crystal; symmetry; case; functional; result; experiment
In3PAsSb; No. 44; +0.75% biaxial strain parallel to (001); DFT-PBE; "a 4.458 Å; lattice parameter b 4.458 Å; c-axis lattice parameter 18.51 Å; crystal density 5.167 g/cm^3; avg. NN distance rNN 2.682 Å; shortest As nearest-neighbour distance 2.688 Å"; -
tetragonal perovskite SrRuO3; No. 140; -1.6% biaxial strain parallel to (001); DFT-PBEsol; "a 5.395 Å; c-axis lattice parameter 8.024 Å; crystal density 6.732 g/cm^3; avg. NN distance rNN 2.072 Å; shortest Sr nearest-neighbour distance 2.508 Å; longest center-to-vertex distance in the Sr coordination polyhedron 3.059 Å"; unstrained SrRuO3 (orthorhombic, Pnma): density = 6.484 g/cm³
InAl2P3; Pmm2; -; DFT-r2SCAN; "a 3.964 Å; lattice parameter b 11.91 Å; c-axis lattice parameter 5.608 Å; crystal density 3.283 g/cm^3; avg. NN distance rNN 2.397 Å; shortest P nearest-neighbour distance 2.361 Å"; -
ilmenite-type CaSnO3; -; under 3 GPa pressure; DFT-PBEsol; "a 5.472 Å; c-axis lattice parameter 15.07 Å; crystal density 5.273 g/cm^3; avg. NN distance rNN 2.090 Å"; "CaSnO3 (R-3) at ambient pressure: a = 5.487, c = 15.287 Å (diffraction); CaSnO3 (perovskite type, Pnma) at ambient pressure: density = 5.572 g/cm³ (X-ray cell volume)"